| Compound | Symmetry | System | experimental value | Method | Remark | Result |
|---|---|---|---|---|---|---|
| Ta$_5$Al$_3$B | P6$_3$/mcm | - | - | HSE06, intrinsic part, bands filled at 300 K | - | spin-Hall conductivity (SHC) at the HSE06 level -1040 ħ/e S/cm; HSE06 spin Hall conductivity with spin polarization parallel to the spin current 66 ħ/e S/cm |
| Ni$_3$GeH | Pm$\bar{3}$m | - | - | r²SCAN+rVV10 | - | calculated energy gap 0.00 eV |
| Sc$_2$Ni$_2$In | P4/mbm | - | - | anisotropic Eliashberg theory in r²SCAN | - | r2SCAN superconducting critical temperature from the anisotropic Eliashberg equations 0.0 K |
| PtB (0001) | R$\bar{3}$m | - | - | r²SCAN+D4 | - | surface energy σ 2.55 J/m^2 |
| BiAuO$_2$ | P2$_1$/m | gap: HSE06, wavelength: 633, thickness: 500 | - | r²SCAN with spin-orbit coupling, by independent particles and with the shift to HSE06's gap, where absorption reaches 1 per μm | by direct transitions alone, 0.64 eV above the indirect gap | E(α = 1 μm⁻¹) with SOC 2.23 eV |
| Th$_4$CdGa$_3$ | Imm2 | - | - | r2SCAN | - | maximum local moment m$_{max}$ 0.20 Bohr magnetons; saturation magnetization 0.07 T; magnitude of the spin polarization at the Fermi level 16 %; lowest energy among non-FM spin configurations, referenced to FM 47 meV per magnetic atom |
| YBi$_3$Se$_6$ | R$\bar{3}$ | - | - | r²SCAN+rVV10 | - | magnetic moment per atom 0.00 μB per atom |
| ordered AlSb$_{0.5}$P$_{0.5}$ | I$\bar{4}$2d | temperature: 300, mass of: P, mass: 121.8 | - | Boltzmann equation in the hybrid HSE06, with P's mass set to 121.8 | - | average lattice thermal conductivity at room temperature from the Boltzmann transport equation (HSE06, mass of one element changed) 59.93 W/(m·K); lattice thermal conductivity along the most conductive direction at room temperature from the Boltzmann transport equation (HSE06, atomic mass of one element changed) 62.36 W/(m·K); phonon thermal conductivity κ$_{ph}$ in the lowest-κ direction at room temperature, from the Boltzmann equation with the HSE06 hybrid functional and a modified mass for one element 55.07 W/(m·K); κ$_L$,max/κ$_L$,min at room temperature (HSE06 phonon BTE, mass of one element altered) 1.13; isotopically pure κ$_{lat}$ at room temperature (orientational average, phonon BTE, HSE06, mass substitution on one element) 62.02 W/(m·K); HSE06-BTE average phonon linewidth normalized by frequency at room temperature with mass substitution on one element 0.19 % |
| CsSn$_6$Te$_8$ (11$\bar{2}$0) | P$\bar{3}$ | - | - | r²SCAN+rVV10 | - | workfunction 4.14 eV |
| Cu$_2$InAlTe$_4$ | I$\bar{4}$ | - | - | r2SCAN | - | BTE-calculated LTC along the a axis at room temperature using r2SCAN 7.62 W/(m·K); lattice thermal cond. κ$_{latt}$ ∥ b (T = 300 K, r2SCAN, Boltzmann eq.) 7.62 W/(m·K); c-axis lattice thermal conductivity at room temperature from the Boltzmann transport equation with r2SCAN 7.12 W/(m·K); phonon mean-free-path at a normalised accumulated thermal conductivity of 0.5 at room temperature (Peierls–Boltzmann equation, r²SCAN) 158.7 nm; lattice contribution to the thermal conductivity at room temperature (directional average, single isotope per element, r2SCAN + BTE) 7.56 W/(m·K); 4-phonon to total scattering rate ratio for heat-carrying modes (phonon BTE, r2SCAN, 300 K) 15.2 % |
| Pt$_3$Te$_2$ | R32 | - | - | r²SCAN, from the Fermi surface | - | mean plasma frequency 3.72 eV |
| L21 Co$_2$ZrAl | - | - | - | r2SCAN | - | ΔE$_f$ -0.51 eV/atom |
| K$_4$U$_5$O$_{15}$(TeO$_3$)$_2$ | P$\bar{1}$ | - | - | HSE06 | - | calculated minimum direct band gap 3.80 eV |
| TbScTe | P4/nmm | - | - | PBEsol | - | ΔE$_f$ -0.96 eV/atom |
| La5Cu2Au3Al15 | I4mm | - | - | r2SCAN | - | bulk modulus 89 GPa |
| α-Fe | - | - | volume = 11.70 Å³/atom (8 K, diffraction) | r2SCAN | - | average volume per atom 11.7 A^3/atom |
| FeRh$_2$Se$_4$ | C2/m | - | - | HSE06 | - | calculated minimum direct band gap 0.80 eV |
| Y$_3$CBi | Cmmm | - | - | r²SCAN, from the optical spectrum | - | intraband plasma frequency 2.81 eV |
| Mn$_3$Fe$_2$Ge$_3$O$_{12}$ | Ia$\bar{3}$d | - | - | r²SCAN+U | - | rigidity modulus 58 GPa; tensile modulus 154 GPa |
| Ruddlesden-Popper Ba2PbO4 | I4/mmm | - | - | AMSET without the carriers' screening of phonons (r²SCAN's bands fitted to HSE06's, with spin-orbit coupling) | - | AMSET-calculated electron mobility μ$_e$ at 900 K 6 cm²/(V s); maximum n-type power factor at 900 K (AMSET) 2.0 μW/(cm K²); AMSET thermopower at n = 10¹⁹ cm⁻³ and T = 900 K -326 μV/K; zT_max (n-type, 900 K, assumed κ$_{lat}$) 0.15; AMSET electron mobility along the second-best axis at 900 K 6 cm²/(V s); intrinsic electron–polar-phonon scattering rate at 900 K 597.2 per ps |
| BaCa$_3$SiN$_4$ | I4$_1$/a | - | - | Boltzmann equation in r²SCAN | - | proportion of κ$_L$ due to wave-like phonon tunnelling at room temperature (Boltzmann equation, r2SCAN) 61.87 %; r2SCAN Boltzmann-transport lattice thermal conductivity anisotropy (highest/lowest direction) at room temperature 1.03; lattice thermal conductivity along the least conductive direction at room temperature (r2SCAN) 0.97 W/(m·K); mean relative phonon linewidth at room temperature (BTE, r2SCAN) 3.21 %; mean κ$_{lat}$ at room temperature obtained by solving the phonon Boltzmann equation with r2SCAN force constants 0.98 W/(m·K) |
| KLiS | P4/nmm | - | - | HSE06 | - | calculated energy gap 4.16 eV |
| Bi$_2$MgMnO$_6$ | P2$_1$/c | - | - | r²SCAN+U | - | calculated energy gap 1.59 eV |
| HfNbFe$_4$ (111) | F$\bar{4}$3m | - | - | r2SCAN | - | surface energy σ 2.65 J/m^2 |
| Cu$_2$CdSnSe$_2$S$_2$ | C2 | - | - | Boltzmann equation in r²SCAN | - | proportion of κ$_L$ due to wave-like phonon tunnelling at room temperature (Boltzmann equation, r2SCAN) 2.15 %; r2SCAN Boltzmann-transport lattice thermal conductivity anisotropy (highest/lowest direction) at room temperature 1.16; lattice contribution to the thermal conductivity along the least conducting axis at room temperature, calculated by solving the BTE with the r²SCAN functional 3.96 W/(m·K); mean relative phonon linewidth at room temperature (BTE, r2SCAN) 3.58 %; Tr(κ$_L$)/3 (r2SCAN, T = 300 K) 4.26 W/(m·K) |
| Ag2HgSnTe4 | I-4 | - | - | r²SCAN+rVV10 | - | volumetric mass density 6.48 g cm⁻³; decomposition energy ΔE$_d$ (compound minus competing phases) 14 meV/atom; cohesive energy of the solid 2.69 eV/atom; density of states at the Fermi level 0.00 per eV per atom |
| CaV2O5 | Pmmn | - | - | r2SCAN | - | volumetric mass density 3.70 g cm⁻³; decomposition energy ΔE$_d$ (compound minus competing phases) -13 meV/atom; cohesive energy of the solid 6.12 eV/atom |
| YAlTeO$_6$ | P312 | - | - | r2SCAN | - | ΔE$_f$ -2.60 eV/atom |
| Zr$_2$GeTe | P6$_3$/mmc | spin-orbit: if heavy | - | derived from the Boltzmann equation for a metal (on r²SCAN's electron-phonon coupling, with PBEsol's spin-orbit correction) | - | phonon-limited resistivity–density product at room temperature 234.6 μΩ cm g/cm³ |
| Sm$_2$TcAl$_3$ | P6$_3$/mmc | - | - | linear response in r²SCAN | - | electron-phonon coupling constant λ 0.33 |
| portlandite (Ca(OH)$_2$) | - | - | - | HSE06 | - | calculated energy gap 6.04 eV |
| arsenopyrite-type RuAsS (001) | - | - | - | r²SCAN+rVV10 | - | surface energy σ 1.51 J/m^2 |